{"compound": "germanium carbide (GeC)", "space_group": "P63/mmc, #194", "system": "uniaxially strained by -3.6% along [0001], zero transverse strain", "method": "vdW-DF2", "frequency of the lowest Γ-point optical mode (negative values denote imaginary frequencies) [cm^-1]": 39.24}
{"compound": "CaFeRaS6Sr", "space_group": "F-43m, #216", "method": "DFT (r2SCAN)", "net spin moment [μB per atom]": 0.36}
{"compound": "indium (In)", "space_group": "I4/mmm, #139", "method": "DFT (PBEsol)", "average volume per atom [Å^3/atom]": 25.6, "experiment": "volume 26.14 Å³/atom (diffraction)"}
{"compound": "15R-silicon carbide", "space_group": "R3m, #160", "system": "+0.75% [11-20]/[1-100] shear strain", "method": "GFN1-xTB (tight binding)", "directional harmonic mean hole mass ⟨1/mh*⟩⁻¹ [m₀]": 0.881, "E_strained − E_unstrained [meV atom⁻¹]": 0.271, "tangential stress [GPa]": 1.030, "experiment": "unstrained SiC (alpha, wurtzite, P63mc): hole mass 1 m_e (300 K)"}
{"compound": "Mo15Ru", "space_group": "Pm-3m, #221", "method": "PET-OMat-S (machine-learned potential)", "E_form [eV/atom]": 0.03}
{"compound": "CrO8RbSe2", "space_group": "P-3, #147", "method": "DFT (PBEsol)", "average volume per atom [Å^3/atom]": 15.2}
{"compound": "RhTeZn", "space_group": "F-43m, #216", "system": "biaxially strained by +2.4% in the (110) plane, cell otherwise fixed", "method": "PET-OMAD-S (machine-learned potential)", "E_strained − E_unstrained [meV atom⁻¹]": 15.80, "average in-plane normal stress (+ tensile, − compressive) [GPa]": 5.080}
{"compound": "In2GaAl2BAs6", "space_group": "P1", "system": "Cm order with 50% unlike pairs", "method": "DFT (r2SCAN)", "a-axis length [Å]": 3.998, "lattice constant b [Å]": 6.993, "c lattice constant [Å]": 10.55, "mass per unit volume [g/cm³]": 4.929, "mean distance to the closest neighbouring atom [Å]": 2.368}